Relaxed structures from a DFT study of Fe on Si's site in GeSi (F-43m)

They can include metastable forms and reference structures, such as a clean host or a free molecule. Learned potentials proposed many of the starting structures, and made any amorphous part.

A periodic cell (FeGe27Si26, net moment 2 μB), relaxed in HSE06:
54
Lattice="-8.3202 0 8.3202 0 8.3202 8.3202 -8.3202 8.3202 0" pbc="T T T"
Ge -0.056 2.831 2.813
Ge -8.306 5.561 2.777
Ge -2.783 5.554 2.77
Si -4.156 4.158 4.159
Si -6.901 6.949 4.153
Si -9.698 9.669 4.16
Ge -5.545 5.553 5.534
Ge -2.771 8.317 5.546
Ge -11.089 11.089 5.547
Ge -5.53 11.076 5.55
Ge -8.303 8.301 5.555
Ge -8.317 13.873 5.558
Si -6.941 4.172 6.904
Si -9.701 6.926 6.939
Si -4.154 6.929 6.93
Si -12.48 9.67 6.935
Si -6.93 9.71 6.936
Si -9.7 12.476 6.937
Ge -8.331 0.032 8.3
Ge -5.511 2.832 8.253
Ge -8.312 5.536 8.323
Ge -13.863 5.563 8.328
Ge -11.085 8.305 8.334
Ge -5.541 8.312 8.317
Ge -8.312 11.091 8.326
Ge -2.775 11.082 8.307
Ge -11.078 13.873 8.32
Si -9.725 4.168 9.693
Si -6.93 6.934 9.705
Si -12.489 6.953 9.733
Si -9.702 9.71 9.708
Si -4.16 9.711 9.705
Fe -15.246 9.77 9.709
Si -12.467 12.474 9.72
Si -6.929 12.493 9.707
Si -9.689 15.273 9.706
Ge -13.865 8.348 11.101
Ge -8.319 8.312 11.095
Ge -2.78 8.309 11.087
Ge -11.09 11.075 11.107
Ge -5.546 11.092 11.09
Ge -13.872 13.853 11.088
Si -9.707 6.93 12.483
Si -12.475 9.674 12.484
Si -6.932 9.71 12.476
Si -15.24 12.477 12.497
Si -9.701 12.49 12.47
Si -12.482 15.241 12.472
Ge -5.55 8.305 13.854
Ge -8.329 11.084 13.858
Ge -11.091 13.86 13.867
Si -9.713 9.691 15.241
Si -12.485 12.489 15.259
Si -15.257 15.271 15.264

A periodic cell (FeGe27Si26, charge -1, net moment 1 μB), relaxed in HSE06:
54
Lattice="-8.3202 0 8.3202 0 8.3202 8.3202 -8.3202 8.3202 0" pbc="T T T"
Ge -5.546 2.783 2.77
Ge -8.306 5.592 2.771
Si -4.152 4.169 4.163
Si -6.88 6.964 4.155
Si -9.693 9.689 4.153
Ge -11.091 5.546 5.546
Ge -5.558 5.539 5.549
Ge -8.305 8.304 5.549
Ge -11.09 11.081 5.546
Si -6.923 4.141 6.936
Si -9.696 6.929 6.943
Si -4.152 6.925 6.926
Si -12.485 9.69 6.942
Si -6.93 9.714 6.936
Si -9.707 12.486 6.93
Ge -8.338 0.093 8.291
Ge -8.314 5.523 8.322
Ge -13.869 5.592 8.33
Ge -11.09 8.306 8.333
Ge -5.541 8.31 8.315
Ge -13.898 11.059 8.333
Ge -8.312 11.103 8.325
Ge -11.089 13.865 8.333
Si -9.697 4.138 9.712
Si -6.93 6.929 9.706
Fe -15.251 9.67 9.705
Si -9.701 9.715 9.707
Si -4.162 9.714 9.705
Si -12.489 12.454 9.699
Si -6.93 12.511 9.707
Si -9.69 15.293 9.676
Si -12.487 6.967 9.755
Ge -11.088 5.541 11.077
Ge -8.322 8.31 11.095
Ge -2.775 8.31 11.087
Ge -13.848 8.396 11.118
Ge -16.619 11.058 11.064
Ge -11.088 11.089 11.105
Ge -13.868 13.842 11.09
Si -9.711 6.926 12.485
Si -12.458 9.69 12.5
Si -6.932 9.713 12.474
Si -15.259 12.455 12.472
Si -9.692 12.503 12.463
Si -12.487 15.246 12.47
Ge -11.093 8.32 13.865
Ge -13.851 11.089 13.87
Ge -8.329 11.093 13.858
Ge -16.625 13.863 13.867
Ge -13.869 16.63 13.861
Si -9.731 9.702 15.225
Si -12.494 12.504 15.266
Si -15.284 15.29 15.262
Ge -11.098 11.093 16.627

A periodic cell (FeGe27Si26, charge -1, net moment 3 μB), relaxed in HSE06:
54
Lattice="-8.3202 0 8.3202 0 8.3202 8.3202 -8.3202 8.3202 0" pbc="T T T"
Ge -8.294 8.316 0.022
Ge -8.319 5.549 2.778
Ge -2.786 5.549 2.765
Si -6.892 6.934 4.141
Si -9.669 9.696 4.124
Si -4.161 4.158 4.161
Ge -5.558 5.546 5.537
Ge -8.297 8.307 5.528
Ge -11.093 11.074 5.543
Ge -8.324 2.756 5.574
Si -6.929 4.177 6.931
Si -4.152 6.929 6.922
Si -9.709 6.952 6.925
Si -6.927 9.711 6.92
Si -9.704 12.475 6.928
Si -12.508 9.696 6.971
Ge -5.537 2.857 8.332
Ge -13.859 5.549 8.317
Ge -8.325 5.559 8.314
Ge -11.103 8.306 8.34
Ge -5.539 8.318 8.312
Ge -8.314 11.085 8.32
Ge -11.08 13.867 8.324
Si -9.72 4.185 9.705
Si -12.494 6.934 9.744
Si -6.93 6.943 9.707
Si -9.71 9.712 9.711
Si -4.152 9.713 9.701
Fe -15.261 9.754 9.698
Si -12.461 12.504 9.712
Si -6.931 12.487 9.705
Si -9.693 15.248 9.671
Ge -8.32 2.86 11.084
Ge -13.895 8.329 11.061
Ge -8.322 8.317 11.101
Ge -11.108 11.078 11.107
Ge -5.549 11.086 11.092
Ge -13.853 13.884 11.102
Ge -11.077 16.63 11.073
Si -9.714 6.93 12.487
Si -12.496 9.651 12.459
Si -6.935 9.712 12.491
Si -15.247 12.498 12.483
Si -9.698 12.468 12.484
Si -12.468 15.274 12.491
Ge -13.854 11.077 13.842
Ge -11.093 8.337 13.865
Ge -16.628 13.865 13.872
Ge -11.089 13.857 13.868
Ge -13.882 16.63 13.885
Si -9.687 9.65 15.272
Si -12.479 12.468 15.253
Si -15.286 15.248 15.265
Ge -11.07 11.077 16.63

A periodic cell (FeGe27Si26, charge -1, net moment 3 μB), relaxed in HSE06:
54
Lattice="-8.3202 0 8.3202 0 8.3202 8.3202 -8.3202 8.3202 0" pbc="T T T"
Ge -5.545 2.772 2.772
Ge -0.033 2.803 2.808
Ge -8.319 5.554 2.779
Si -6.905 6.947 4.145
Si -4.161 4.177 4.156
Si -9.712 9.709 4.168
Ge -2.771 2.779 5.546
Ge -5.557 5.557 5.538
Ge -8.313 8.305 5.539
Ge -8.319 2.76 5.564
Si -6.914 4.166 6.925
Si -9.702 6.928 6.935
Si -4.153 6.938 6.924
Si -12.469 9.709 6.925
Si -6.931 9.709 6.926
Si -9.701 12.496 6.935
Ge -11.074 2.759 8.316
Ge -5.507 2.803 8.286
Ge -8.314 5.531 8.322
Ge -13.86 5.553 8.316
Ge -16.618 8.325 8.34
Ge -11.097 8.306 8.323
Ge -5.542 8.317 8.317
Ge -8.316 11.091 8.32
Ge -11.085 13.877 8.328
Si -9.712 4.167 9.72
Si -12.491 6.946 9.729
Si -6.93 6.934 9.706
Si -9.709 9.709 9.706
Si -4.152 9.709 9.707
Fe -15.258 9.789 9.699
Si -12.469 12.488 9.696
Si -6.931 12.493 9.706
Si -9.693 15.262 9.688
Ge -11.099 5.557 11.081
Ge -13.892 8.335 11.063
Ge -8.318 8.316 11.095
Ge -11.106 11.079 11.099
Ge -13.866 13.853 11.094
Ge -11.085 16.627 11.091
Si -9.713 6.939 12.485
Si -12.492 9.666 12.465
Si -6.929 9.709 12.486
Si -15.265 12.486 12.488
Si -9.698 12.468 12.476
Si -12.476 15.248 12.481
Ge -13.858 11.08 13.849
Ge -11.093 8.335 13.865
Ge -11.089 13.847 13.868
Ge -16.628 13.877 13.871
Ge -13.866 16.626 13.873
Si -9.693 9.668 15.264
Si -12.482 12.468 15.258
Si -15.272 15.262 15.264

A periodic cell (FeGe27Si26, charge -4), relaxed in DD-RSH-CAM:
54
Lattice="-8.3202 0 8.3202 0 8.3202 8.3202 -8.3202 8.3202 0" pbc="T T T"
Ge -5.569 5.578 0.015
Ge -2.772 5.508 2.758
Ge -8.32 5.579 2.77
Ge -5.473 8.33 2.87
Si -9.678 9.731 4.125
Si -4.164 4.155 4.17
Si -6.884 6.946 4.181
Ge -8.319 8.308 5.544
Ge -8.309 13.83 5.546
Ge -5.575 5.508 5.564
Ge -2.784 8.297 5.552
Ge -11.102 11.044 5.555
Ge -5.552 11.09 5.551
Si -4.163 6.926 6.933
Si -6.932 9.72 6.939
Si -9.721 12.478 6.936
Si -6.912 4.134 6.97
Si -9.707 6.942 6.951
Si -12.531 9.731 6.979
Ge -8.328 5.514 8.329
Ge -11.114 8.308 8.338
Ge -5.552 8.293 8.323
Ge -8.323 11.074 8.334
Ge -2.78 11.089 8.318
Ge -11.108 13.832 8.348
Ge -13.979 11.018 8.43
Si -9.684 4.13 9.745
Si -6.943 6.941 9.713
Fe -15.245 9.495 9.725
Si -9.72 9.721 9.725
Si -4.168 9.72 9.701
Si -12.519 12.461 9.685
Si -6.945 12.509 9.713
Si -9.72 15.277 9.653
Si -12.48 6.946 9.772
Ge -16.542 11.012 10.998
Ge -8.335 8.293 11.103
Ge -11.108 11.09 11.107
Ge -5.564 11.076 11.091
Ge -13.878 13.838 11.1
Ge -11.093 16.627 11.088
Si -9.724 6.925 12.493
Si -12.448 9.716 12.531
Si -6.956 9.72 12.486
Si -15.293 12.459 12.457
Si -9.705 12.51 12.473
Si -12.501 15.267 12.476
Ge -8.337 11.089 13.876
Ge -11.105 13.859 13.872
Ge -13.891 16.628 13.883
Si -9.76 9.713 15.216
Si -12.504 12.509 15.272
Si -15.324 15.276 15.253
Ge -8.392 8.363 16.578

A periodic cell (FeGe27Si26, charge -4, net moment 4 μB), relaxed in DD-RSH-CAM:
54
Lattice="-8.3202 0 8.3202 0 8.3202 8.3202 -8.3202 8.3202 0" pbc="T T T"
Ge -0.025 2.778 2.8
Ge -2.79 5.532 2.758
Ge -5.549 8.294 2.787
Si -4.174 4.167 4.162
Si -6.9 6.938 4.16
Si -9.714 9.723 4.165
Ge -5.579 5.532 5.546
Ge -8.315 8.299 5.545
Ge -5.552 11.069 5.529
Ge -2.784 8.324 5.553
Ge -11.103 11.064 5.553
Ge -8.308 13.848 5.559
Si -6.904 4.157 6.945
Si -4.158 6.933 6.928
Si -12.492 9.723 6.942
Si -6.933 9.717 6.937
Si -9.713 12.487 6.944
Si -9.705 6.93 6.952
Ge -5.534 2.779 8.313
Ge -8.317 5.506 8.338
Ge -11.111 8.299 8.341
Ge -5.55 8.293 8.321
Ge -8.323 11.07 8.333
Ge -2.756 11.068 8.324
Ge -11.098 13.849 8.348
Ge -5.551 13.864 8.322
Ge -8.339 16.603 8.317
Si -6.941 6.942 9.716
Fe -15.266 9.717 9.709
Si -9.719 9.717 9.725
Si -4.166 9.717 9.703
Si -12.489 12.483 9.682
Si -6.945 12.5 9.712
Si -9.715 15.255 9.671
Si -9.713 4.159 9.751
Si -12.495 6.937 9.757
Ge -8.335 8.293 11.107
Ge -11.126 11.069 11.106
Ge -5.564 11.071 11.092
Ge -13.884 13.828 11.094
Ge -8.335 13.864 11.105
Ge -11.095 16.619 11.086
Si -9.728 6.933 12.5
Si -12.499 9.668 12.478
Si -6.953 9.716 12.49
Si -15.297 12.481 12.486
Si -9.711 12.471 12.487
Si -12.497 15.253 12.479
Ge -8.33 11.067 13.901
Ge -11.102 13.841 13.875
Ge -13.89 16.619 13.882
Si -9.706 9.665 15.27
Si -12.491 12.47 15.264
Si -15.305 15.256 15.263

A periodic cell (FeGe27Si26, charge -3, net moment 1 μB), relaxed in DD-RSH-CAM:
54
Lattice="-8.3202 0 8.3202 0 8.3202 8.3202 -8.3202 8.3202 0" pbc="T T T"
Ge -5.55 5.546 0.003
Ge -8.318 5.548 2.777
Ge -2.784 5.539 2.769
Ge -5.548 8.307 2.783
Si -9.675 9.705 4.128
Si -4.164 4.159 4.158
Si -6.893 6.93 4.154
Ge -5.556 5.54 5.537
Ge -8.297 8.316 5.535
Ge -11.097 11.065 5.548
Ge -8.328 2.764 5.565
Ge -11.091 5.545 5.55
Ge -8.317 13.859 5.563
Si -6.938 4.194 6.92
Si -4.155 6.928 6.924
Si -9.715 6.975 6.93
Si -6.925 9.715 6.929
Si -9.708 12.477 6.936
Si -12.514 9.702 6.966
Ge -11.07 2.763 8.316
Ge -5.544 2.878 8.307
Ge -8.326 5.57 8.318
Ge -5.535 8.317 8.312
Ge -0.006 8.3 8.306
Ge -8.32 11.072 8.325
Ge -11.086 13.858 8.327
Ge -11.111 8.314 8.35
Si -9.713 4.189 9.707
Si -12.494 6.927 9.748
Si -6.933 6.967 9.709
Fe -15.264 9.727 9.704
Si -9.715 9.716 9.72
Si -4.153 9.718 9.697
Si -12.475 12.511 9.716
Si -6.937 12.486 9.708
Si -9.699 15.245 9.669
Ge -8.319 2.884 11.118
Ge -5.539 5.573 11.105
Ge -8.333 8.314 11.111
Ge -2.756 8.316 11.071
Ge -11.116 11.082 11.106
Ge -5.551 11.073 11.092
Si -9.718 6.927 12.49
Si -12.495 9.671 12.476
Si -6.944 9.715 12.487
Si -15.246 12.52 12.501
Si -9.707 12.48 12.48
Si -12.469 15.296 12.49
Ge -11.098 8.331 13.868
Ge -5.57 8.315 13.885
Ge -13.858 11.086 13.858
Si -9.697 9.67 15.26
Si -12.478 12.483 15.258
Si -15.293 15.244 15.258

A periodic cell (FeGe27Si26, charge -3, net moment 3 μB), relaxed in DD-RSH-CAM:
54
Lattice="-8.3202 0 8.3202 0 8.3202 8.3202 -8.3202 8.3202 0" pbc="T T T"
Ge -0.024 2.796 2.804
Ge -8.325 5.555 2.779
Ge -11.078 8.313 2.771
Ge -5.558 8.316 2.766
Si -4.163 4.181 4.159
Si -6.897 6.95 4.152
Si -9.712 9.743 4.168
Ge -5.573 5.549 5.537
Ge -8.316 8.313 5.534
Ge -11.096 11.086 5.549
Ge -8.318 2.765 5.577
Ge -13.874 8.313 5.563
Si -6.896 4.174 6.941
Si -9.701 6.942 6.944
Si -4.149 6.938 6.92
Si -12.478 9.743 6.93
Si -6.929 9.719 6.929
Si -9.707 12.499 6.938
Ge -11.065 2.766 8.325
Ge -5.52 2.795 8.3
Ge -8.313 5.529 8.33
Ge -13.864 5.554 8.319
Ge -11.111 8.314 8.328
Ge -5.538 8.31 8.315
Ge -8.319 11.086 8.324
Ge -11.087 13.868 8.344
Ge -8.317 16.622 8.326
Si -9.704 4.175 9.748
Si -12.492 6.949 9.748
Si -6.933 6.951 9.71
Si -9.716 9.72 9.714
Si -4.152 9.72 9.704
Fe -15.262 9.762 9.703
Si -12.483 12.499 9.675
Si -6.935 12.499 9.709
Si -9.703 15.265 9.671
Ge -11.105 5.551 11.071
Ge -8.33 8.309 11.104
Ge -11.121 11.088 11.096
Ge -5.55 11.087 11.093
Ge -13.871 13.852 11.092
Si -9.722 6.938 12.497
Si -12.498 9.676 12.467
Si -6.94 9.719 12.489
Si -15.288 12.498 12.481
Si -9.704 12.477 12.482
Si -12.484 15.264 12.479
Ge -13.868 11.088 13.845
Ge -11.097 8.347 13.867
Ge -16.619 13.867 13.879
Ge -11.092 13.858 13.87
Si -9.692 9.673 15.271
Si -12.481 12.478 15.26
Si -15.291 15.266 15.261

A periodic cell (FeGe27Si26, charge -4, net moment 2 μB), relaxed in DD-RSH-CAM with forces of up to 0.17 eV/Å left:
54
Lattice="-8.3202 0 8.3202 0 8.3202 8.3202 -8.3202 8.3202 0" pbc="T T T"
Ge -8.318 5.564 2.773
Ge -11.074 8.318 2.765
Ge -5.52 8.289 2.802
Si -4.159 4.177 4.16
Si -6.888 6.936 4.165
Si -9.703 9.743 4.154
Ge -5.563 5.54 5.548
Ge -8.316 8.318 5.53
Ge -11.092 11.073 5.545
Ge -8.313 2.77 5.568
Ge -13.869 8.314 5.56
Si -6.892 4.163 6.941
Si -9.698 6.947 6.939
Si -4.149 6.936 6.923
Si -12.481 9.738 6.928
Si -6.931 9.718 6.923
Si -9.707 12.498 6.928
Ge -11.065 2.77 8.324
Ge -5.538 2.781 8.308
Ge -8.311 5.526 8.328
Ge -13.866 5.563 8.317
Ge -11.109 8.315 8.323
Ge -5.537 8.317 8.309
Ge -0.008 8.302 8.301
Ge -8.321 11.085 8.319
Ge -11.09 13.86 8.338
Si -9.689 4.162 9.745
Si -12.475 6.933 9.747
Si -6.932 6.957 9.705
Fe -15.238 9.687 9.716
Si -9.713 9.716 9.707
Si -4.152 9.718 9.7
Si -12.489 12.488 9.67
Si -6.934 12.503 9.703
Si -9.705 15.26 9.66
Ge -11.09 5.538 11.076
Ge -8.328 8.315 11.104
Ge -16.634 11.102 11.106
Ge -11.113 11.092 11.09
Ge -5.547 11.086 11.091
Ge -13.871 13.851 11.088
Si -9.716 6.935 12.489
Si -12.487 9.687 12.474
Si -6.935 9.716 12.484
Si -15.291 12.493 12.474
Si -9.698 12.481 12.475
Si -12.481 15.271 12.47
Ge -13.869 11.095 13.846
Ge -11.093 8.341 13.867
Ge -16.621 13.862 13.871
Ge -11.092 13.859 13.866
Si -15.296 15.26 15.248
Si -9.692 9.682 15.26
Si -12.481 12.481 15.258

A periodic cell (FeGe27Si26, charge -2), relaxed in DD-RSH-CAM:
54
Lattice="-8.3202 0 8.3202 0 8.3202 8.3202 -8.3202 8.3202 0" pbc="T T T"
Ge -5.551 2.783 2.767
Ge -8.317 5.597 2.77
Ge -11.078 8.324 2.768
Si -9.671 9.745 4.123
Si -4.15 4.164 4.166
Si -6.877 6.95 4.172
Ge -11.093 5.563 5.545
Ge -8.316 8.322 5.531
Ge -11.091 11.058 5.546
Ge -8.32 2.791 5.561
Ge -5.561 5.529 5.556
Ge -13.868 8.323 5.559
Si -9.693 6.945 6.943
Si -4.156 6.938 6.927
Si -6.93 9.722 6.924
Si -9.713 12.486 6.924
Si -6.885 4.136 6.967
Si -12.513 9.745 6.966
Ge -11.078 2.79 8.316
Ge -8.318 5.518 8.318
Ge -13.868 5.597 8.318
Ge -11.106 8.321 8.321
Ge -5.548 8.323 8.32
Ge -8.314 11.104 8.323
Ge -11.097 13.857 8.336
Ge -13.96 11.017 8.416
Si -9.669 4.135 9.749
Si -6.933 6.928 9.704
Fe -15.232 9.51 9.724
Si -9.713 9.722 9.707
Si -4.152 9.723 9.701
Si -12.513 12.463 9.663
Si -6.932 12.52 9.704
Si -9.708 15.284 9.652
Si -12.467 6.95 9.76
Ge -16.541 11.017 10.997
Ge -11.081 5.53 11.075
Ge -8.317 8.324 11.09
Ge -11.104 11.113 11.092
Ge -13.865 13.845 11.093
Ge -13.788 8.328 11.173
Si -15.296 12.463 12.444
Si -9.709 6.938 12.481
Si -12.452 9.713 12.505
Si -6.936 9.723 12.486
Si -9.696 12.504 12.471
Si -12.49 15.269 12.467
Ge -11.093 8.336 13.864
Ge -13.867 11.112 13.851
Ge -16.622 13.856 13.86
Si -9.731 9.708 15.225
Si -15.306 15.282 15.245
Si -12.488 12.504 15.26
Ge -8.368 8.368 16.583

A periodic cell (FeGe27Si26, charge -2, net moment 2 μB), relaxed in DD-RSH-CAM:
54
Lattice="-8.3202 0 8.3202 0 8.3202 8.3202 -8.3202 8.3202 0" pbc="T T T"
Ge -2.786 5.541 2.763
Ge -5.544 8.3 2.778
Si -6.893 6.93 4.148
Si -9.666 9.707 4.125
Si -4.16 4.153 4.157
Ge -5.553 5.541 5.531
Ge -8.295 8.308 5.53
Ge -11.093 11.065 5.544
Ge -8.312 13.858 5.558
Si -6.934 4.193 6.917
Si -4.149 6.931 6.923
Si -9.709 6.96 6.929
Si -6.923 9.718 6.925
Si -9.705 12.471 6.933
Si -12.515 9.707 6.968
Ge -11.064 2.754 8.31
Ge -5.533 2.884 8.306
Ge -8.321 5.561 8.316
Ge -11.109 8.309 8.342
Ge -5.535 8.314 8.312
Ge -8.315 11.075 8.323
Ge -11.079 13.858 8.326
Ge -8.321 16.608 8.309
Si -9.716 4.191 9.704
Si -12.491 6.931 9.744
Si -6.93 6.958 9.707
Fe -15.258 9.728 9.7
Si -9.715 9.718 9.714
Si -4.146 9.718 9.698
Si -12.465 12.513 9.713
Si -6.931 12.485 9.705
Si -9.696 15.246 9.67
Ge -8.324 2.884 11.109
Ge -5.537 5.565 11.1
Ge -8.326 8.314 11.101
Ge -11.114 11.075 11.105
Ge -5.548 11.074 11.088
Ge -8.319 13.861 11.095
Ge -11.071 16.63 11.072
Si -9.715 6.931 12.488
Si -12.49 9.659 12.47
Si -6.938 9.717 12.489
Si -15.243 12.515 12.497
Si -9.705 12.474 12.482
Si -12.469 15.282 12.487
Ge -13.852 11.075 13.846
Ge -11.092 8.33 13.865
Ge -8.327 11.074 13.889
Ge -11.09 13.859 13.867
Ge -13.886 16.628 13.883
Si -9.692 9.656 15.263
Si -12.473 12.474 15.253
Si -15.287 15.244 15.258
Ge -13.862 13.861 16.638

A periodic cell (FeGe27Si26, charge -2, net moment 4 μB), relaxed in DD-RSH-CAM:
54
Lattice="-8.3202 0 8.3202 0 8.3202 8.3202 -8.3202 8.3202 0" pbc="T T T"
Ge -8.305 8.302 0.011
Ge -0.031 2.787 2.808
Ge -8.322 5.556 2.778
Ge -11.075 8.311 2.773
Ge -5.562 8.315 2.756
Si -6.895 6.945 4.148
Si -4.16 4.179 4.158
Si -9.714 9.738 4.169
Ge -5.57 5.555 5.537
Ge -8.318 8.312 5.53
Ge -11.092 11.087 5.545
Ge -8.312 2.766 5.578
Ge -13.864 8.312 5.562
Si -6.888 4.165 6.939
Si -9.697 6.931 6.939
Si -4.148 6.935 6.92
Si -12.468 9.738 6.921
Si -6.93 9.71 6.922
Si -9.704 12.497 6.933
Ge -11.059 2.766 8.324
Ge -5.506 2.787 8.288
Ge -8.311 5.524 8.326
Ge -13.859 5.556 8.316
Ge -11.107 8.312 8.319
Ge -5.538 8.318 8.314
Ge -8.318 11.09 8.319
Ge -11.085 13.875 8.341
Si -9.702 4.168 9.749
Si -12.489 6.946 9.742
Si -6.93 6.938 9.707
Si -9.716 9.71 9.707
Si -4.146 9.71 9.706
Fe -15.258 9.772 9.699
Si -12.478 12.49 9.668
Si -6.931 12.491 9.706
Si -9.698 15.26 9.671
Ge -11.101 5.557 11.068
Ge -8.323 8.318 11.098
Ge -11.118 11.089 11.091
Ge -5.544 11.09 11.093
Ge -13.867 13.848 11.089
Si -9.716 6.935 12.49
Si -12.498 9.663 12.459
Si -6.932 9.71 12.49
Si -15.289 12.487 12.476
Si -9.698 12.465 12.479
Si -12.48 15.252 12.477
Ge -13.866 11.088 13.838
Ge -11.093 8.351 13.864
Ge -16.615 13.873 13.872
Ge -11.089 13.853 13.868
Si -9.684 9.66 15.273
Si -12.479 12.465 15.258
Si -15.285 15.26 15.259

A periodic cell (FeGe27Si26), relaxed in DD-RSH-CAM with forces of up to 0.13 eV/Å left:
54
Lattice="-8.3202 0 8.3202 0 8.3202 8.3202 -8.3202 8.3202 0" pbc="T T T"
Ge -0.118 2.831 2.832
Ge -8.312 5.554 2.784
Si -6.904 6.962 4.133
Si -4.165 4.158 4.159
Si -9.723 9.634 4.169
Ge -2.771 2.776 5.545
Ge -5.55 5.562 5.529
Ge -5.539 11.064 5.537
Ge -8.303 8.295 5.561
Si -6.919 4.145 6.925
Si -9.687 6.902 6.943
Si -4.146 6.919 6.928
Si -12.453 9.633 6.925
Si -6.932 9.706 6.938
Si -9.697 12.476 6.933
Ge -8.303 5.521 8.334
Ge -11.065 8.288 8.339
Ge -5.537 8.306 8.313
Ge -8.313 11.092 8.325
Ge -2.781 11.072 8.297
Ge -13.741 11.151 8.257
Ge -11.05 13.895 8.33
Ge -16.578 8.408 8.378
Si -9.758 4.174 9.693
Si -6.93 6.935 9.707
Si -12.524 6.97 9.718
Si -9.695 9.708 9.709
Si -4.165 9.707 9.704
Fe -15.259 9.934 9.693
Si -12.425 12.49 9.725
Si -6.931 12.493 9.706
Si -9.662 15.286 9.7
Ge -13.935 8.416 11.023
Ge -5.556 5.523 11.081
Ge -11.135 5.577 11.08
Ge -8.323 8.306 11.101
Ge -2.794 8.291 11.078
Ge -11.075 11.072 11.12
Ge -5.548 11.092 11.088
Si -9.718 6.918 12.483
Si -12.487 9.657 12.462
Si -6.929 9.705 12.476
Si -15.258 12.462 12.485
Si -9.686 12.473 12.493
Si -12.492 15.224 12.472
Ge -11.095 8.321 13.862
Ge -5.556 8.297 13.853
Ge -8.32 11.063 13.88
Ge -16.633 13.88 13.88
Ge -11.09 13.853 13.868
Si -12.491 12.472 15.244
Si -9.702 9.656 15.264
Si -15.273 15.277 15.276
Ge -13.867 13.874 16.631

A periodic cell (FeGe27Si26, net moment 2 μB), relaxed in DD-RSH-CAM:
54
Lattice="-8.3202 0 8.3202 0 8.3202 8.3202 -8.3202 8.3202 0" pbc="T T T"
Ge -5.546 2.776 2.772
Ge -0.084 2.847 2.84
Ge -8.303 5.571 2.773
Si -4.157 4.167 4.161
Si -6.899 6.956 4.152
Si -9.712 9.676 4.171
Ge -5.557 5.55 5.54
Ge -2.774 8.313 5.543
Ge -11.09 11.093 5.548
Ge -8.304 8.304 5.554
Ge -5.53 11.075 5.555
Si -6.941 4.158 6.916
Si -9.698 6.924 6.938
Si -4.155 6.924 6.929
Si -12.466 9.675 6.925
Si -6.93 9.708 6.939
Si -9.699 12.485 6.935
Ge -5.472 2.842 8.242
Ge -8.312 5.532 8.324
Ge -13.866 5.571 8.331
Ge -11.082 8.304 8.332
Ge -5.542 8.307 8.317
Ge -8.311 11.096 8.324
Ge -2.783 11.081 8.308
Ge -11.08 13.872 8.328
Si -9.727 4.163 9.692
Si -6.93 6.93 9.706
Si -12.487 6.957 9.734
Fe -15.258 9.735 9.704
Si -9.696 9.709 9.706
Si -4.166 9.709 9.706
Si -12.46 12.473 9.723
Si -6.929 12.497 9.707
Si -9.692 15.273 9.698
Ge -11.102 5.554 11.083
Ge -13.824 8.342 11.135
Ge -8.319 8.307 11.095
Ge -2.78 8.309 11.086
Ge -11.079 11.076 11.108
Ge -13.87 13.851 11.088
Si -9.706 6.924 12.483
Si -12.46 9.685 12.496
Si -6.93 9.707 12.473
Si -15.237 12.469 12.493
Si -9.693 12.495 12.469
Si -12.483 15.243 12.472
Ge -5.55 8.307 13.856
Ge -8.327 11.081 13.855
Ge -16.624 13.871 13.873
Ge -11.091 13.859 13.867
Si -9.733 9.7 15.223
Si -12.49 12.494 15.263
Si -15.262 15.275 15.263
Ge -8.381 8.335 16.573

A periodic cell (FeGe27Si26, net moment 4 μB), relaxed in DD-RSH-CAM:
54
Lattice="-8.3202 0 8.3202 0 8.3202 8.3202 -8.3202 8.3202 0" pbc="T T T"
Ge -8.317 5.554 2.776
Ge -2.791 5.55 2.768
Si -6.899 6.932 4.148
Si -9.675 9.659 4.134
Si -4.161 4.148 4.155
Ge -5.548 5.55 5.527
Ge -8.29 8.304 5.547
Ge -11.093 11.084 5.544
Ge -5.53 11.072 5.544
Ge -8.32 13.872 5.565
Si -6.95 4.181 6.902
Si -9.709 6.942 6.928
Si -4.151 6.919 6.922
Si -6.925 9.707 6.937
Si -9.702 12.461 6.936
Si -12.504 9.658 6.961
Ge -8.315 0.004 8.317
Ge -5.484 2.914 8.262
Ge -13.862 5.555 8.317
Ge -8.321 5.559 8.315
Ge -11.089 8.305 8.347
Ge -5.537 8.306 8.312
Ge -8.309 11.087 8.328
Ge -2.768 11.071 8.305
Ge -11.07 13.872 8.318
Si -9.733 4.18 9.684
Si -12.49 6.933 9.734
Si -6.93 6.936 9.706
Si -9.699 9.707 9.712
Si -4.164 9.709 9.701
Fe -15.257 9.78 9.701
Si -12.446 12.502 9.73
Si -6.93 12.491 9.706
Si -9.695 15.249 9.681
Ge -5.54 5.56 11.099
Ge -13.87 8.329 11.09
Ge -8.324 8.306 11.101
Ge -2.771 8.309 11.068
Ge -11.092 11.071 11.109
Ge -5.551 11.089 11.087
Ge -8.373 2.914 11.153
Si -9.716 6.92 12.486
Si -12.479 9.661 12.479
Si -6.936 9.707 12.474
Si -15.232 12.503 12.514
Si -9.704 12.477 12.48
Si -12.47 15.262 12.485
Ge -11.092 8.327 13.866
Ge -5.568 8.306 13.865
Ge -8.33 11.072 13.869
Ge -11.09 13.861 13.867
Si -9.703 9.661 15.252
Si -12.477 12.477 15.253
Si -15.28 15.248 15.259
